DFT results

| Formula | Symmetry | Case | Functional | Remark | Result | measured |
|---|---|---|---|---|---|---|
| Cs2AuBiI6 | P4/mmm | - | MACE-MPA-0 (machine-learned potential) | - | Hill shear modulus 7.04 GPa; VRH Young's modulus 18.26 GPa; elastic stiffness c11 43.52 GPa; elastic stiffness c12 10.63 GPa; elastic stiffness c13 8.93 GPa; elastic stiffness c33 13.29 GPa | - |
| 2H-Ge | - | +2.4% biaxial strain in the (0001) plane, other dimensions held | PBEsol | - | mean NN distance 2.495 Å; distance from germanium to the closest atom in its first coordination shell 2.495 Å; largest Ge–ligand distance in the first coordination shell 2.503 Å | - |
| ordered Ge<sub>0.0625</sub>Si<sub>0.9375</sub> | #38 | +1% biaxial strain in the (010) plane | revTPSS | doubtful | electron effective mass 0.48 m_e | - |
| YScAl2N4 | Pmm2 | -4.5% uniaxial strain along [100] | PBEsol | - | orientationally averaged effective hole mass (harmonic average) 0.411 m_e; E<sub>strain</sub> 31.74 meV atom⁻¹; tension-positive uniaxial stress -21.66 GPa | - |
| ordered Hf<sub>0.4</sub>Zr<sub>0.6</sub>N | #12 | +2.4% biaxial strain in the (010) plane | PBEsol | - | largest Hf–ligand distance in the first coordination shell 2.297 Å; ε<sub>⊥</sub> (normal to the (010) plane) -1.671 % | - |
| NaMn7O7F | P3m1 | +0.8% uniaxial strain along [0001] | PBEsol | not the ground state | theoretical band gap 0.00 eV | - |
| SnGeSi | #156 | - | SCAN | - | theoretical band gap 0.00 eV | - |
| Pt-Cu compound PtCu | #187 | - | PBEsol | - | average v<sub>F</sub> 7.119 10⁵ m/s | - |
| K2O6BrCl | R3m | +1.2% uniaxial strain along [1-100] | PBEsol | - | electron effective mass 0.98 m_e | - |
| MnGe | P213 | +0.75% biaxial strain in the (001) plane | MACE-MPA-0 (machine-learned potential) | - | volume per atom 13.6 Å^3/atom | - |
| V2WMoS8 | Pmm2 | +1.5% biaxial strain in the (010) plane, other dimensions held | PBE+D3(BJ) | doubtful | D(E) averaged from about 0.4 eV below to about 0.4 eV above E<sub>F</sub> 0.456 states/eV per atom | - |
| HGaO<sub>2</sub> | #205 | - | PBE | - | theoretical band gap 2.36 eV | HGaO2 (Pnma): band gap 5.27 eV (film) |
| ordered Cd<sub>0.5</sub>Hg<sub>0.5</sub>S | #8 | -0.5% uniaxial strain along [100] | GLLB-SC | - | orientationally averaged effective hole mass (harmonic average) 0.273 m_e | - |
| Au<sub>3</sub>AsS<sub>3</sub> | #160 | - | PBE | - | theoretical E<sub>g</sub> (direct) 0.771 eV | - |
| V3InN4 | Pm-3m | - | r²SCAN | not the ground state | D(E) averaged from about 0.2 eV below to about 0.2 eV above E<sub>F</sub> 0.671 states/eV per atom; spin polarisation of the electronic states near the Fermi level 76.47 %; largest on-site spin moment 1.422 Bohr magnetons | - |
| Nb-W-Co-Cu compound Nb<sub>3</sub>W<sub>3</sub>Co<sub>6</sub>Cu | #8 | - | PET-OMat-S (machine-learned potential) | - | E<sub>f</sub> -0.06 eV per atom | - |